ScSi2NbO8 (space group I-4) by GGA-PBEsol → volume 9.3 Å³/atom
In5AlSb6 (space group P3m1) by GGA-PBEsol → volume 33.7 Å³/atom
InGa2Sb3 (space group C2221) by GGA-PBEsol → volume 30.5 Å³/atom
CaIrMnSi2 (space group I-4m2) by r2SCAN meta-GGA → volume 16.5 Å³/atom
BaVNiAs2 (space group I-4m2) by SevenNet-0 (machine-learned potential) → volume 21.4 Å³/atom
Tl2ZrBr5I (space group I4mm) by r2SCAN meta-GGA → volume 35.6 Å³/atom
Cu2InGaSe4 (space group I-4) by DFT-LDA → volume 22.0 Å³/atom
NiSn (space group Cmcm) by SevenNet-l3i5 (machine-learned potential) → volume 16.6 Å³/atom; vs observed: NiSn (P63/mmc): volume = 18.18 Å³/atom (diffraction)